Computed values

Crystal & Symmetry & Case & Method & Remark & Calculated band gap [eV] & observed \\
\hline
triclinic SnC$_2$N$_2$O$_2$ & P$\bar{1}$, no. 2 & - & hybrid DFT (HSE06) & - & 4.13 & - \\
tetragonal ordered PbS$_{0.5}$Se$_{0.5}$ & P$\bar{4}$m2, no. 115 & - & GW (G0W0 from PBEsol) & - & 1.08 & PbS0.5Se0.5 (alloy, Fm-3m): band gap 0.33 eV (300 K) \\
orthorhombic Ir$_2$CoScB$_2$ & Cccm, no. 66 & -2% isotropic strain within the (010) plane & BLYP & - & 0.00 & - \\
rhombohedral AlGaB$_2$N$_4$ & R3m, no. 160 & P = 20 GPa & DD-r2SCANH & - & 4.62 & - \\
wurtzite InSb & - & -1.5% isotropic strain within the (0001) plane & hybrid DFT (HSE06) & - & 0.40 & unstrained InSb (ZnS type, F-43m): band gap 0.17 eV (298 K) \\
Mg3Cd3Se5Te & P3m1 & -0.8% uniaxial strain along [0001] & mBJ & - & 1.71 & - \\
monoclinic ordered Pt$_3$Si$_{0.5}$Ge$_{1.5}$ & C2/m, no. 12 & uniaxially strained by +1.6% along [100] & vdW-DF2 & - & 0.00 & - \\
Sc2InN3 & Immm & - & hybrid DFT (HSE06) & - & 2.26 & - \\
rhombohedral CdPbNa$_2$Cl$_6$ & R3, no. 146 & - & hybrid DFT (HSE06) & - & 4.57 & - \\
tetragonal Be$_3$Fe & P4/mmm, no. 123 & uniaxially strained by -1.6% along [110] & hybrid DFT (HSE06) & not the ground state; doubtful: it relaxed to a cell whose proportions differ from the given one's by over 8% & 0.00 & - \\
kesterite-type ZnCu$_2$GeTe$_4$ & - & - & revM11 & doubtful & 4.59 & - \\
Mg2CdTeSe2 & Cc & - & revTPSS & - & 1.93 & - \\